First-principles data

Li2RhIn (space group F-43m)
functional: PBEsol
electrical resistivity at 300 K: 7.9 μΩ cm

Hf2SnS2Se4 (space group P3m1), -1.5% biaxial strain in the (0001) plane
functional: r2SCAN+D3(BJ)
strain component in the direction normal to (0001): 0.773 %

BaV2As2O11 (space group R-3m)
functional: r²SCAN
lowest zone-center optical phonon frequency (negative if imaginary): -510.1 cm⁻¹

Pb3Sn3Se4S2 (space group P1)
functional: rVV10
enthalpy of formation: -0.51 eV/atom

ScYN2 (space group P4/nmm)
functional: r²SCAN
remark: doubtful
electron effective mass: 0.23 m₀

AuAg2Zn (space group I4/mmm)
functional: r²SCAN
enthalpy of formation: -0.09 eV/atom

Ca3Cd2Cu2As4 (space group P-3m1)
functional: PET-OMAD-S (machine-learned potential)
enthalpy of formation: -0.71 eV/atom

GaAlNP (space group P3m1)
functional: r²SCAN
calculated electronic band gap: 0.00 eV

Al4Sb3N (space group Cm)
functional: LDA
remark: doubtful: it includes the strain energy of another functional's geometry
formation energy referenced to the P63mc phases of AlN and AlSb: 379.8 meV per atom

beta1-Cu3Al (space group Fm-3m), -0.75% uniaxial strain along [111]
functional: LDA
calculated electronic band gap: 0.00 eV

InAl3P2As2 (space group Pmm2)
functional: r²SCAN
V/N: 22.9 Å3/atom

rock-salt ZnO (space group Fm-3m), +0.5% uniaxial strain along [001]
functional: LDA
V/N: 9.4 Å3/atom
experiment: unstrained ZnO (P63mc): volume = 11.90 Å³/atom (293 K, diffraction)

Ni6FeSb (space group Cmmm)
functional: PBEsol
magnetic moment: 0.50 Bohr magnetons per atom

TaTiW2 (space group Fm-3m)
functional: LDA
V/N: 15.6 Å3/atom

LuNi2Si2 (space group I4/mmm), -1% uniaxial strain along [100]
functional: LDA
calculated electronic band gap: 0.00 eV

SbNS2Cl6 (space group Immm), at 2 GPa
functional: r2SCAN+rVV10
calculated minimum vertical band gap: 1.855 eV

TaNiGa (space group F-43m)
functional: LDA
V/N: 14.9 Å3/atom

Mg2HfZr3In6 (space group I4mm)
functional: PBEsol
remark: without LO-TO splitting
highest phonon wavenumber at q = 0 (without LO–TO splitting): 228 cm⁻¹

SrAuP (space group P-6m2)
functional: r²SCAN
density of states N(E) averaged over approximately EF ± 0.2 eV: 0.137 states/eV per atom

Pb3GeS4 (space group Amm2)
functional: HSE06
calculated electronic band gap: 1.51 eV

W6MoRh (space group Cmmm)
functional: HISS
V/N: 15.4 Å3/atom

Ag4In3SnSb4 (space group Pm)
functional: PBEsol
formation energy referenced to the Ima2 phases of AgInSb and AgSnSb: -1.268 meV per atom

In4GaAlP6 (space group P3m1)
functional: optB88-vdW
V/N: 25.0 Å3/atom

Ca2In3Sn (space group Cm)
functional: PET-OMAD-S (machine-learned potential)
Hill-averaged shear modulus GH: 14.52 GPa
modulus of elasticity (Hill average): 38.91 GPa
Poisson's ratio (Hill): 0.340
longitudinal wave velocity of the polycrystalline aggregate: 3.257 km/s
polycrystalline transverse sound velocity: 1.605 km/s
Debye temperature from elastic constants: 179.6 K